Calculated properties

In experiments on NaBO2 (R-3c), the volume is 11.08 Å³/atom (diffraction). We ran HSE06 on sodium metaborate (No. 36) and found that its average volume per atom is 13.2 Å^3/atom.
When barium copper palladium oxide (Ba2CuPdO4) (No. 12) is calculated with r²SCAN, the largest atom-resolved magnetic moment is 0.58 Bohr magnetons, the magnetisation μ0M is 0.00 T and the magnetic energy difference ΔE = E_other − EFM (lowest-energy other order) is -4 meV per magnetic atom.
We ran optB86b-vdW on GeAs (P63/mmc) and found that its net magnetic moment μ is 0.00 μB per atom.
We ran HSE06 on K2PtCl6-type rubidium hexachlorozirconate and found that its calculated band-gap energy is 4.90 eV.
When ytterbium boride (Yb2B3) (No. 63) (NM calculation) is calculated with r²SCAN, the calculated band-gap energy is 0.00 eV.
We ran r²SCAN on strontium zinc rhodium oxide (Sr3ZnRhO6) (No. 167) (remark: the magnetic order is undecided) and found that its net magnetic moment μ is 0.09 μB per atom.
We ran r²SCAN on RuNa2TeO6 (No. 146) and found that its average volume per atom is 12.6 Å^3/atom.
We ran r²SCAN on magnesium zirconium sulfide (MgZrS2) (No. 194) and found that its bulk modulus is 108 GPa.